We ran PET-OMat-S (machine-learned potential) on tetragonal MgRh4Zn2Ge in P4/mmm, No. 123 and found that its volume is 14.1 Å³/atom.
When Cu3Au-type VIr3 is calculated with r2SCAN, the volume is 13.8 Å³/atom. When it is measured, the volume is 13.85 Å³/atom (diffraction).
We ran PBEsol on tetragonal ScTaGa in P4/nmm, No. 129 and found that its volume is 19.0 Å³/atom.
We ran SevenNet-0 (machine-learned potential) on orthorhombic Cs3AuGe4 in Pmmn, No. 59 and found that its volume is 37.4 Å³/atom. Experiment gives it a volume of 35.69 Å³/atom (diffraction).
We ran r2SCAN on triclinic SrAu2SiTe3Se in P1, No. 1 and found that its volume is 31.4 Å³/atom.
We ran MACE-MPA-0 (machine-learned potential) on monoclinic La2YAlO6 in P21/c, No. 14 and found that its volume is 13.3 Å³/atom.
We ran r2SCAN on Zr4N3 in Cmmm and found that its volume is 13.8 Å³/atom.
We ran MACE-MPA-0 (machine-learned potential) on orthorhombic Ir3Ni3GeSi5 in Pmm2, No. 25 and found that its volume is 12.9 Å³/atom.
We ran r2SCAN on tetragonal CaMg4Ge3 in P4/mmm, No. 123 and found that its volume is 21.9 Å³/atom.
When orthorhombic TaNb5Ga2N2 in Amm2, No. 38 is calculated with PET-OMat-S (machine-learned potential), the volume is 14.9 Å³/atom.
We ran PBEsol on tolovkite (IrSbS) in P213 and found that its volume is 18.2 Å³/atom. Measurements on IrSbS (Pca21) find a volume of 18.23 Å³/atom (diffraction).
We ran PBEsol on orthorhombic Hf2Zr2CN in Cmmm, No. 65 and found that its volume is 15.8 Å³/atom.
We ran PBEsol on monoclinic FeTaO4 (iron orthotantalate) in C2/m, No. 12 and found that its volume is 12.8 Å³/atom.
When Au3In2Sb in Cmcm is calculated with CHGNet 0.3.0 (machine-learned potential) (remark: doubtful: it relaxed to a cell whose proportions differ from the given one's by over 8%), the volume is 23.5 Å³/atom.
We ran PBEsol on FeCo6NiPd in Cm and found that its volume is 11.0 Å³/atom.
When monoclinic Ca2HgBr6 in C2/m, No. 12 is calculated with r²SCAN+D3(BJ)-ATM, the volume is 31.7 Å³/atom.
When monoclinic CdHg4Se2S3 in C2, No. 5 is calculated with Stillinger-Weber (force field), the volume is 26.2 Å³/atom.
When hexagonal zinc telluride in P63mc, No. 186 is calculated with r2SCAN, the volume is 28.6 Å³/atom. As measured, it has a volume of 27.59 Å³/atom (diffraction).
When tetragonal Ti4Fe3Ir in P4/mmm, No. 123 is calculated with PBEsol, the volume is 13.0 Å³/atom.
We ran PET-OMat-S+D3(BJ) (machine-learned potential) on monoclinic Ga2Al2TeSeS2 in Pm, No. 6 and found that its volume is 24.2 Å³/atom.
We ran PET-MAD-S 1.6 (machine-learned potential) on PtSe in P63/mmc and found that its volume is 18.8 Å³/atom.
We ran r2SCAN on orthorhombic Cs2Sb in Pnma, No. 62 and found that its volume is 49.4 Å³/atom. As measured, it has a volume of 46.27 Å³/atom (diffraction).
When monoclinic Ag2ZnSiS4 in C2, No. 5 is calculated with r2SCAN, the volume is 20.8 Å³/atom.
We ran r²SCAN+rVV10 on cubic CsInBr3 in Fm-3m, No. 225 and found that its volume is 36.9 Å³/atom.